First-principles data

[SevenNet-0 (machine-learned potential)] rhombohedral HgCdSTe [R3m]: elastic constant C44 = 8.20 GPa
[DFT-PBE] B2 iron monoaluminide: volume per atom = 11.9 Å³ per atom [observed: volume 12.32 Å³/atom (diffraction)]
[PBE0@PBE] trigonal Al2GaP2As [P3m1], -3% isotropic strain within the (10-10) plane: theoretical minimum vertical band gap = 2.976 eV
[DFT-PBEsol] orthorhombic Y2Re4SiGeC2 [Amm2], -0.8% isotropic strain within the (001) plane: maximum first-shell Ge–neighbour separation r_max = 2.503 Å, out-of-plane strain normal to (001) = 0.715 %